Calculated properties

[DFT (r2SCAN)] PbCd6O8 in Fm-3m: ΔEf = -1.19 eV atom⁻¹
[DFT (r2SCAN)] Pd₄Cu in I4/mmm: ΔEf = -0.04 eV atom⁻¹
[r2SCAN+rVV10] GeNbTe₆ in Pm: ΔEf = -0.14 eV atom⁻¹
[r2SCAN+U] α-Sr2VO4 in I4/mmm: ΔEf = -3.01 eV atom⁻¹
[r2SCAN+rVV10] CsZnScTe3 in Cmcm: ΔEf = -1.20 eV atom⁻¹
[hybrid DFT (HSE06)] wurtzite gallium(III) arsenide in P6₃mc: ΔEf = -0.44 eV atom⁻¹ [observed: GaAs (F-43m): formation enthalpy -87.8 kJ/mol (at 298 K, by tin solution calorimetry)]
[optB86b-vdW] 4H-tin(IV) selenide in P6₃mc: ΔEf = -0.34 eV atom⁻¹ [observed: SnSe2 (P-3m1): formation enthalpy -124.7 kJ/mol (298 K)]
[r2SCAN+rVV10] La₂Sn₅ in Cmmm: ΔEf = -0.69 eV atom⁻¹
[DFT (r2SCAN)] Ba₂Pd₇ in R-3m: ΔEf = -0.46 eV atom⁻¹
[DFT (r2SCAN)] HoPtIn in P-62m: ΔEf = -1.15 eV atom⁻¹
[DFT (r2SCAN)] ordered Ba₀.₅Sr₀.₅PbO₃ in Pmc2₁: ΔEf = -1.92 eV atom⁻¹
[DFT (r2SCAN)] Ti₅Ni₃ in Cmcm: ΔEf = -0.26 eV atom⁻¹